* CuLiH2 (P4/mmm, no. 123): MACE-MPA-0 (machine-learned potential) shear modulus (VRH average) 39.86 GPa, E_VRH 99.94 GPa, c11 153.7 GPa, c12 62.35 GPa, c13 28.57 GPa, c33 93.07 GPa
* BiCo (P6_3/mmc, no. 194): PET-OMat-S (machine-learned potential) lowest zone-centre optic mode frequency (negative when imaginary) 99.63 cm^-1
* TiNi2Li2O5 (C2, no. 5): PBE+U volume per atom 9.1 A^3/atom
* TaTi3Si4 (Pmmm): WC density of states N(E) averaged over approximately EF ± 0.2 eV 0.597 states/eV per atom
* Ag3PO3 (R3c, no. 161): MACE-MPA-0 (machine-learned potential) bulk modulus 72 GPa
* ordered In0.25Ga0.25Al0.5N (P-42m, no. 111): DFT-PBE heat of formation -0.88 eV atom⁻¹
* Si3P4 (P6_3, no. 173): revPBE+D3(BJ) (remark: doubtful: it includes the strain energy of another functional's geometry) heat of formation 0.13 eV atom⁻¹
* ordered WS0.25Se1.75 (P3m1, no. 156): r2SCAN+rVV10 volume per atom 20.4 A^3/atom
* NbPb2ScO6 (Amm2, no. 38): DFT-r2SCAN computed Eg^dir 3.173 eV; vs observed: NbPb2ScO6 (alloy, Pm-3m): band gap 3.2 eV (optical absorption edge)
* AlNb3C2 (P6_3/mmc, no. 194): DFT-PBEsol volume per atom 13.2 A^3/atom
* ZrNBr (zirconium nitride bromide) (Cmmm, no. 65), at 6 GPa: HSE03 computed bandgap energy 0.00 eV
* Zn3HgMg2Te6 (P3m1, no. 156): DFT (LDA) hole conductivity effective mass (directional harmonic mean) 0.203 m_e
* ordered GaP0.5Sb0.5 (P3m1, no. 156), on the lattice of In2PSb: DFT-PBEsol density of states N(E) averaged over approximately EF ± 0.2 eV 0.109 states/eV per atom
* ordered CsTa0.5Nb0.5O3 (Pmm2, no. 25): MACE-MPA-0 (machine-learned potential) shear modulus (VRH average) 25.62 GPa, E_VRH 67.44 GPa, polycrystalline Poisson's ratio ν (Hill average) 0.316, polycrystalline P-wave velocity 4.154 km/s, transverse sound velocity vt of the polycrystalline aggregate 2.154 km/s, Debye temperature from elastic constants 268.4 K
* wüstite (iron(II) oxide), +0.5% biaxial strain in the (001) plane: LAK density of states N(E) averaged over approximately EF ± 0.2 eV 0.575 states/eV per atom, Fermi-surface average of vF 3.477 10⁵ m/s, spin polarization around the Fermi energy -99.96 %, maximum local spin moment 3.697 μB; vs observed: FeO (Fm-3m): ordered moment 4.03 μB (for Fe, for the composition Fe₀.₉₉O, at 8 K, by neutron diffraction, on a powder)
* SnNbS2Se2 (P2/m, no. 10), -0.8% biaxial strain in the (100) plane: PBE+D3(BJ) density of states N(E) averaged over approximately EF ± 0.2 eV 0.455 states/eV per atom, average in-plane stress (tensile positive) -1.047 GPa